First-principles data

Experiment gives undoped Ga2S3 (α, monoclinic, Cc) an optical gap of 3.44 eV. r²SCAN gives substitutional Ge on the Ga site (Ge_Ga) (site 2 of 2) in alpha′-Ga₂S₃ (Cc, monoclinic) (substituted fraction x = 1/12) (remark: doubtful: a missing or small moment may come from starting with too little spin, or none) a calculated widest gap near the Fermi level of 1.061 eV and a calculated gap between filled and empty levels of 0.000 eV.

r2SCAN+rVV10 gives substitutional Ge on the Ga site (Ge_Ga) (site 4 of 7) in Ga₇P₃As₄ (Imm2, orthorhombic) (substituted fraction x = 1/14) a calculated widest gap near the Fermi level of 0.931 eV and a calculated gap between filled and empty levels of 0.000 eV.

TASK predicts that Li₂PdBr₆ (P3̄1m, trigonal) has a calculated widest gap near the Fermi level of 1.451 eV and a calculated gap between filled and empty levels of 1.451 eV.

Experimentally, undoped Al2O3 (phase not stated) has a band gap of 8.8 eV (approximate). DSH gives substitutional Cl on the O site (Cl_O) (site 8 of 9) in Al₂O₃ (Pm, monoclinic) (substituted fraction x = 1/18) a calculated widest gap near the Fermi level of 4.529 eV, a calculated gap between filled and empty levels of 3.297 eV, a net spin moment of the cell of 1 μB and a largest spin moment on one atom of 0.113 μB.

HSE predicts that substitutional In on the Al site (In_Al) in CuAlI₄ (I4̄, tetragonal) (substituted fraction x = 1/5) has a calculated widest gap near the Fermi level of 3.194 eV and a calculated gap between filled and empty levels of 3.194 eV.

HSE predicts that Zn substituting for Si in In2Si2O7 (C2/m) (1 in 8) has a calculated widest gap near the Fermi level of 2.465 eV, a calculated gap between filled and empty levels of 1.053 eV, a net spin moment of the cell of 2 μB and a largest spin moment on one atom of 0.566 μB.

r2SCAN0 predicts that YSeF (P6̄m2, hexagonal) has a calculated widest gap near the Fermi level of 3.329 eV and a calculated gap between filled and empty levels of 3.329 eV.

HSE gives RbScIn₂Cl₆ (R3, rhombohedral) a calculated widest gap near the Fermi level of 4.274 eV and a calculated gap between filled and empty levels of 4.274 eV.

In experiments on undoped Cs4PbBr6 (R-3c), the optical gap is 3.9 eV (Pb2+ A-band transition energy). optPBE-vdW predicts that substitutional Au on the Pb site (Au_Pb) in zero-dimensional perovskite Cs₄PbBr₆ (substituted fraction x = 1/4) has a calculated widest gap near the Fermi level of 2.350 eV and a calculated gap between filled and empty levels of 0.390 eV.

r²SCAN gives a neutral Si vacancy (site 1 of 2) in Ge7Si3 (I-4m2) (50-atom cell) (remark: doubtful) a calculated widest gap near the Fermi level of 0.412 eV.

r²SCAN predicts that Li substituting for Mg in MgPt3O6 (Cmmm) (1 in 4) has a calculated widest gap near the Fermi level of 0.903 eV and a calculated gap between filled and empty levels of 0.000 eV.

HSE06+D3(BJ) gives a neutral Ti-on-Hf antisite (Ti_Hf) (site 2 of 3) in Hf₃TiSSe₇ (P3m1, trigonal) (periodic cell with 36 atoms) a calculated widest gap near the Fermi level of 0.661 eV and a calculated gap between filled and empty levels of 0.661 eV.